1. monoclinic AuLu8Na7S16 (C2): HSE06 magnetic moment per atom 0.00 Bohr magnetons per atom
2. rhombohedral Ba2CuIO2 (R-3m): r²SCAN+rVV10 V/N 27.3 Å^3/atom; vs experimental value: Ba2CuIO2 (P21/m): volume = 28.10 Å³/atom (diffraction)
3. trigonal Ga15N16Sb (P3m1): r²SCANh computed electronic band gap 1.61 eV
4. ZrOs (Pm-3m): r²SCAN mass per unit volume 13.33 g/cm³, cohesive energy (E_coh) 7.53 eV/atom, D(EF) 0.179 per eV per atom
5. orthorhombic Ca2CdIr2 (Immm), (001) surface: r²SCAN surface formation energy 0.93 J m⁻²
6. tetragonal LiSn3 (I4/mmm), (110) surface: r²SCAN+rVV10 surface formation energy 0.48 J m⁻²
7. cubic ClS15Zn16 (I-43m), (110) surface, different surface termination: r²SCAN surface formation energy 0.52 J m⁻²
8. orthorhombic B2CeOs2 (Fddd), (111) surface: r²SCAN+rVV10 surface formation energy 2.14 J m⁻²
9. trigonal GaGeHSr (P3m1): HSE06 computed electronic band gap 1.04 eV
10. orthorhombic GaIr2Lu2 (Immm), (001) surface: r²SCAN work function φ 2.79 eV
11. ZB indium(III) phosphide, interstitial fluorine atom (F_i): r²SCAN, against HSE06's band edges donor ionization energy 1.26 eV, acceptor ionization energy 0.09 eV, trap depth of the deepest defect level, relative to the nearest band edge 0.09 eV
12. wurtzite aluminium nitride (P63mc), zinc-on-aluminum substitution (ZnAl): r²SCAN FWHM of the defect emission band at 300 K 0.51 eV, HR factor of the defect 6.7
13. tetragonal Au3Sc2 (I4/mmm): r²SCAN bulk elastic modulus 123 GPa
14. monoclinic N2OZr2 (C2/m), antimony-on-zirconium substitution (SbZr): r²SCAN FWHM of the defect emission band at 300 K 0.54 eV, HR factor of the defect 12.1
15. LiPtIn2 (Fm-3m): r²SCAN V/N 17.5 Å^3/atom
16. cubic CSnTi3 (Pm-3m), nonmagnetic calculation: r²SCAN+rVV10 mass per unit volume 6.06 g/cm³, cohesive energy (E_coh) 5.86 eV/atom, D(EF) 0.863 per eV per atom
17. tetragonal Ir2Si2Sr (I4/mmm): r²SCAN+rVV10 V/N 17.6 Å^3/atom
18. tetragonal AsLa2Se (P4/mmm), (001) surface: r²SCAN+rVV10 surface formation energy 0.78 J m⁻²
19. tetragonal CeGe2Mg2 (P4/mmm): r²SCAN maximum local magnetic moment 0.96 μ_B, net magnetization 0.00 T, Fermi-level spin polarization magnitude 0.0 %, ferromagnetic stabilization energy relative to the lowest competing magnetic order -15 meV per magnetic atom
20. PtCu26 (Fm-3m): r²SCAN enthalpy of formation -0.02 eV/atom
21. tetragonal SbTeY2 (P4/mmm): r²SCAN+rVV10 mass per unit volume 6.08 g/cm³, formation energy ΔEcp relative to the most competing phases 6 meV/atom, cohesive energy (E_coh) 5.02 eV/atom, D(EF) 0.35 per eV per atom
22. cubic As26Ga27S (F-43m): r²SCANh computed electronic band gap 0.00 eV
23. cubic BiSi31 (I-43m), (111) surface: r²SCAN surface formation energy 1.44 J m⁻²
24. cubic ordered ZnTe0.0625S0.9375 (I-43m): r²SCAN magnetic moment per atom 0.00 Bohr magnetons per atom
25. orthorhombic osmium diboride, (110) surface: r²SCAN+rVV10 surface formation energy 2.46 J m⁻²
26. orthorhombic AuSc2 (Pnma), (210) surface: LDA surface formation energy 1.56 J m⁻²
27. cubic Cu26Pb (Fm-3m): r²SCAN V/N 12.0 Å^3/atom
28. ScAu2 (I4/mmm), (112) surface: r²SCAN work function φ 3.51 eV
29. Heusler Ga2LiRh, (111) surface: r²SCAN+rVV10 surface formation energy 1.21 J m⁻²
30. cubic FS15Zn16 (I-43m), (110) surface: r²SCAN surface formation energy 0.49 J m⁻²
31. Zr2Ir2Cd (Immm): r²SCAN V/N 18.9 Å^3/atom
32. tetragonal Ca15CuS16 (I4/mmm): HSE06 computed electronic band gap 1.56 eV